Simulation summary

When CdZn3Te4 (P3m1) is calculated with Stillinger-Weber (force field), the bulk modulus is 50 GPa.

When magnesite (MgCO₃) (R-3c) is calculated with PBEsol, the bulk modulus is 111 GPa. Experimentally, it has a bulk modulus of 114 GPa (magnesite, single crystal, 298 K, adiabatic).

When PtNi3Ge4 (Pm) is calculated with SevenNet-l3i5 (machine-learned potential), the bulk modulus is 140 GPa.

When GaAu₃ (Pm-3m) is calculated with PBEsol, the bulk modulus is 148 GPa.

When LaAs (P6₃/mmc) (started as wurtzite) is calculated with PBEsol, the bulk modulus is 58 GPa. Experiment gives LaAs (Fm-3m) a bulk modulus of 92 GPa.

We ran MACE-MPA-0+D3(BJ) (machine-learned potential) on Bi₂O₂BrI (P4mm) and found that its bulk modulus is 29 GPa.

We ran EAM (force field) on Ta₅W₃ (P2/m) and found that its bulk modulus is 229 GPa.

We ran PET-OMat-S (machine-learned potential) on Al₃BAs₄ (P-43m) and found that its bulk modulus is 76 GPa.

When scheelite-type ZrGeO₄ is calculated with PET-MAD-S 1.6 (machine-learned potential), the bulk modulus is 220 GPa. Experimentally, it has a bulk modulus of 238 GPa (high-pressure angle-dispersive powder X-ray diffraction).

We ran PET-MAD-S 1.6 (machine-learned potential) on Ta₂CSi (R-3m) and found that its bulk modulus is 207 GPa.

When Co₃Ta (Pm-3m) (on the lattice of TaRu3) is calculated with PBE, the bulk modulus is 82 GPa.

We ran PBE on bcc Fe (remark: doubtful) and found that its bulk modulus is 191 GPa. In the lab, Fe (Im-3m) shows a bulk modulus of 164 GPa (alpha (bcc), powder, 298 K, X-ray diffraction in diamond anvil cell).

When NiAs-type TiAs (started as NiAs type) is calculated with r2SCAN, the bulk modulus is 126 GPa.

When Na4PtPd (R-3m) is calculated with PBEsol, the bulk modulus is 22 GPa.

We ran LDA on wurtzite GaAs and found that its bulk modulus is 74 GPa. Experimentally, GaAs (cubic, F-43m) has a bulk modulus of 75 GPa.

When Ni₉PtFePd (P4mm) is calculated with MACE-MPA-0 (machine-learned potential), the bulk modulus is 205 GPa.